* tetragonal TaP (space group I4₁md): r2SCAN meta-GGA stiffness matrix element C44 119.6 GPa, Poisson's ratio (Voigt–Reuss–Hill average) 0.254, aggregate compressional wave velocity VP 5.829 km s⁻¹, polycrystalline transverse sound velocity 3.347 km s⁻¹, Debye temperature derived from elastic moduli 441.1 K
* orthorhombic K₂PO₃F (space group Pnma), -1.2% uniaxial deformation along [100]: r2SCAN meta-GGA theoretical electronic band gap 5.40 eV
* monoclinic Al₂ZnLiBe₂ (space group Pm), at the lattice parameters of Be₂CuZnAl₂: DFT (PBE) mean nearest-neighbor separation 2.310 Å, mean Li-site bond distance (CN = 11) 2.529 Å
* Cd2Zn3Se4Te (space group Imm2), -3% biaxial strain in the (001) plane: revPBE directionally averaged hole effective mass (harmonic mean) 0.569 m0, energy relative to the unstrained structure 8.546 meV/atom, average in-plane stress (tensile positive) -1.666 GPa
* CdF2 (space group P42/mnm): DFT-LDA theoretical minimum direct band gap 2.606 eV; vs experiment: CdF2 (Fm-3m): smallest direct gap = 8.4 eV
* cubic PbTiO3 (space group Pm-3m), started as Pm-3m: HSEsol theoretical electronic band gap 2.65 eV
* tetragonal WSr₂TeO₈ (space group I-4): DFT (PBEsol) enthalpy of formation -2.27 eV per atom
* orthorhombic Ga₂In₂P₃Sb (space group Amm2): PBEsol+D3 average volume per atom 24.8 Å3/atom
* GeSi3O8 (space group P-4), +1% uniaxial strain along [100]: GLLB-SC (remark: doubtful) directionally averaged hole effective mass (harmonic mean) 5.389 m0
* tetragonal Zr₂CaBaO₆ (space group P4/mmm), at the lattice parameters of SrCaZr₂O₆: DFT (PBE) mean nearest-neighbor separation 2.248 Å, mean Ba-site bond distance (CN = 12) 2.958 Å
* tetragonal B₂AlN₃ (space group I-4m2): DFT (PBE) average volume per atom 7.4 Å3/atom
* TaNb2N3 (space group Cmcm), Cmcm order with 33% unlike pairs: DFT (PBE) theoretical electronic band gap 0.00 eV
* cubic PtZrGe (space group F-43m): DFT (PBEsol) lowest zone-center optical phonon frequency (negative if imaginary) 177.8 1/cm, mean electronic dielectric constant ε∞ 17.23, static refractive index n(0) averaged over directions 4.151, optical anisotropy Δn (ne − no) 0.000
* trigonal ZnCaO₂ (space group P3m1): MACE-MPA-0 (machine-learned potential) enthalpy of formation -2.19 eV per atom
* monoclinic OsMnMg₂O₆ (space group P2₁/c): PBE+U enthalpy of formation -2.19 eV per atom
* tetragonal InSc₅N₆ (space group P4/mmm): DFT (PBEsol) bulk modulus 206 GPa